Simulation summary

[PBEsol] InGaNSb (R3m): cell volume per atom = 21.4 Å³ per atom
[PBE] HoFe4As12 (holmium iron arsenide) (Im-3): cell volume per atom = 17.0 Å³ per atom
[LAK] Sn2Si3CGe4 (R3m): cell volume per atom = 22.6 Å³ per atom
[MACE-MPA-0 (machine-learned potential)] Pb2ZrSnO6 (lead zirconium tin oxide) (Pmm2): cell volume per atom = 14.8 Å³ per atom
[Tersoff (force field)] SiGe (R-3m), -0.5% biaxial strain parallel to (11-20): cell volume per atom = 21.1 Å³ per atom
[PBE+D3(BJ)] AuTlCl4 (gold thallium chloride) (C2/m): cell volume per atom = 26.6 Å³ per atom [experiment: AuTlCl4 (C2/c): volume = 28.26 Å³/atom (diffraction)]
[r2SCAN] Cd3SeTe2 (P-3m1), pressure: 1 GPa: cell volume per atom = 26.0 Å³ per atom
[r²SCAN+D3(BJ)] Zn6As3BrCl2 (P31m): cell volume per atom = 23.9 Å³ per atom